mBEEF run on Cl3RbV [#194], same cell size and shape as CsVCl3 finished: largest local magnetic moment (spin contribution) = 2.687 μ_B; vs measured: unstrained Cl3RbV (P63/mmc): ordered moment = 2.31 μB (for V, neutron diffraction)
r²SCAN run on B4P3Sb [#156] finished: wavenumber of the lowest-lying optical phonon at the Brillouin zone centre (negative if imaginary) = 110.5 cm-1
WC run on HfZrSi [P63/mmc] finished: near-Fermi-level density of states (DOS, window half-width ≈ 0.2 eV) = 0.403 states/eV per atom
OFR2 run on Ba2Li [I4/mcm] (remark: doubtful: it includes the strain energy of another functional's geometry) finished: enthalpy of formation = 0.03 eV atom⁻¹
B3LYP run on GeP6Si2Zn3 [#5] finished: Hill shear modulus = 56.01 GPa, Hill Young's modulus E_H = 136.1 GPa, maximum zone-centre vibrational frequency of the computational cell = 481.6 cm-1, ZnGeP2–ZnSiP2 mixing energy (P-4m2 endmembers as reference) = -0.509 meV per atom, polycrystalline Poisson's ratio ν (Hill average) = 0.215, longitudinal sound speed in the polycrystalline material = 6.624 km/s
vdW-DF3-opt1 run on SrPtTeO6 [P312] finished: atomic volume = 14.2 Å³/atom
GGA-PBEsol run on Ca2MgS2Te [#15] finished: atomic volume = 23.7 Å³/atom
optB88-vdW run on PbSiS4 [I-4] (remark: doubtful: it relaxed to a cell whose proportions differ from the given one's by over 8%) finished: computed bandgap energy = 0.27 eV
DFT-LDA run on Br3ClF4Rb2Sc2 [#107], (001) plane strained biaxially by -1.5% finished: E_strained − E_unstrained = 5.004 meV per atom, ⟨σ_∥⟩ (tension positive) = -2.381 GPa
SevenNet-0 (machine-learned potential) run on CoNi3Cu2Sn2 [Fmmm] finished: atomic volume = 13.3 Å³/atom
DFT-LDA run on Ga2InP3 [#156], (0001) plane strained biaxially by +0.8% finished: atomic volume = 21.8 Å³/atom
HISS run on Au3Ag2In [P-6m2] (remark: without LO-TO splitting) finished: highest Γ-point phonon frequency = 160 cm-1
GGA-PBEsol run on Ba2InSi3 [#8], same cell size and shape as Ba2InGa3 finished: near-Fermi-level density of states (DOS, window half-width ≈ 0.2 eV) = 0.589 states/eV per atom, direction-averaged Drude plasma frequency = 2.493 eV, mean ρ_0 × λ over crystal directions = 28.82 10⁻¹⁶ Ω m²
HSE run on Co3PdMn4 [Im-3m], on the lattice of Co3NiMn4 finished: near-Fermi-level density of states (DOS, window half-width ≈ 0.2 eV) = 0.690 states/eV per atom, spin polarisation in the vicinity of the Fermi level = -66.42 %, largest local magnetic moment (spin contribution) = 3.892 μ_B
HSE06+D3(BJ) run on LaHCl2 [P63/mmc] finished: enthalpy of formation = -2.11 eV atom⁻¹
HSE run on C3Hf2Mo2 [#139] finished: near-Fermi-level density of states (DOS, window half-width ≈ 0.2 eV) = 0.362 states/eV per atom
r²SCAN run on GeHfN4Sn2 [#8] finished: enthalpy of formation = -0.41 eV atom⁻¹
GGA-PBEsol run on BrLiO2Sr2 [#166] finished: wavenumber of the lowest-lying optical phonon at the Brillouin zone centre (negative if imaginary) = 52.17 cm-1, average ε_∞ = 3.357, orientationally averaged refractive index in the long-wavelength limit = 1.832, birefringence (n_e − n_o) = -0.111
r²SCAN run on Cd2HgZn3Te6 [P3m1] (remark: without LO-TO splitting) finished: highest Γ-point phonon frequency = 191 cm-1
r²SCAN run on Ge2Pt6Si [#189] finished: near-Fermi-level density of states (DOS, window half-width ≈ 0.2 eV) = 0.202 states/eV per atom
PET-OMat-S (machine-learned potential) run on AlGaNbTi [#47], (100) plane strained biaxially by -2% finished: wavenumber of the lowest-lying optical phonon at the Brillouin zone centre (negative if imaginary) = 151.2 cm-1
GGA-PBEsol run on Br3ClCsInRb2 [#6], (001) plane strained biaxially by +1.6% (remark: without LO-TO splitting) finished: highest Γ-point phonon frequency = 131 cm-1
r²SCAN run on CuNi4Ti [#216], same cell size and shape as ScNi4Cu (remark: doubtful) finished: near-Fermi-level density of states (DOS, window half-width ≈ 0.2 eV) = 0.622 states/eV per atom
DFT-LDA run on ordered AgAlSe1.5Te0.5 [#5] finished: electron effective mass m* = 0.12 m_0